DFT results

According to PET-OMAD-S (machine-learned potential), HfTa2SiC4 (P3m1) (remark: without LO-TO splitting) has a highest-frequency Γ mode without LO–TO splitting of 818 cm⁻¹.

According to GW (G0W0@PBE), anatase titania (#141) (-3% biaxial strain in the (001) plane) has a calculated VBM–CBM gap of 4.0 eV. When unstrained TiO2 (anatase, I41/amd) is measured, the band gap is 3.2 eV.

At the WC level, tetragonal Cd₃Lu₄Ga (#123) (remark: doubtful: it includes the strain energy of another functional's geometry) shows a heat of formation of -0.4 eV per atom.

At the HSE06 level, antiperovskite Ca3SnO (Pm-3m) (-0.75% biaxial strain in the (110) plane) shows a calculated VBM–CBM gap of 0.4 eV.